First-principles data

At the HSE06@PBE level, the (11-20) surface of BaCd2P2 in P-3m1 (6.7 Å film) shows an ionization energy of 4.2 eV.
At the r²SCAN level, hafnium-site zirconium (Zr(Hf)) in a sheet of ordered Sn₀.₅Ge₀.₅HfO₃ (1 of 6 replaced) (remark: doubtful) shows an ionization energy of 6.2 eV.
When GaSb (F-43m) is measured, the ionisation energy is 4.76 eV. At the LDA level, the (11-20) surface of wurtzite GaSb in P63mc (6.5 Å film) shows an ionization energy of 5.1 eV.
At the PBEsol level, a (100) film of yttrium oxide (around 11 Å in thickness) shows an ionization energy of 5.2 eV.
In the lab, SiO2 (amorphous) shows an ionisation energy of 9.4 eV. At the HSE06@PBE level, the (110) surface of orthorhombic tridymite (SiO2) in C2221 (13.1 Å film) shows an ionization energy of 7.9 eV.
According to PBEsol, the (101̄0) facet of wurtzite boron nitride (d_slab = 6.6 Å) has an ionization energy of 5.8 eV.
At the PBE+D3 level, the (0001) facet of InGaO₃ in No. 148 (d_slab = 14.0 Å) shows an ionization energy of 6.0 eV.
According to PBE0@PBE, the (001) facet of aluminum tantalate in No. 12 (d_slab = 12.3 Å) has an ionization energy of 8.5 eV.
According to PBE0@PBE, a (001) film of SrS (about 12 Å thick) has an ionization energy of 5.7 eV.
As measured, CdSe (P63mc) has an ionisation energy of 6.62 eV (photoemission). At the LDA level, the (11-20) surface of wurtzite CdSe in P63mc (8.6 Å film) shows an ionization energy of 6.0 eV.
At the PBE level, the (100) facet of ordered Cd₀.₈Hg₀.₂S in No. 119 (d_slab = 8.4 Å) shows an ionization energy of 5.9 eV.
Measurements on the (110) surface of TiO2 (P42/mnm) find an ionisation energy of 8.2 eV ((110) face). At the LDA level, the (110) facet of rutile (titanium dioxide) (d_slab = 6.4 Å) shows an ionization energy of 7.8 eV.
According to PBEsol, the (100) facet of Pb₃SSeTe in No. 107 (d_slab = 6.5 Å) has an ionization energy of 4.5 eV.
At the HSE06 level, a (001) film of zinc tungstate (~7 Å thick, outermost O replaced by S) shows an ionization energy of 7.5 eV.
At the r²SCAN level, the (010) facet of ordered GaAs₀.₂₅Sb₀.₇₅ in No. 8 (d_slab = 10.6 Å) shows an ionization energy of 4.8 eV.
According to PBE+D3, the (100) surface of In2AlSb3 in I-4m2 (9.1 Å film) has an ionization energy of 4.6 eV.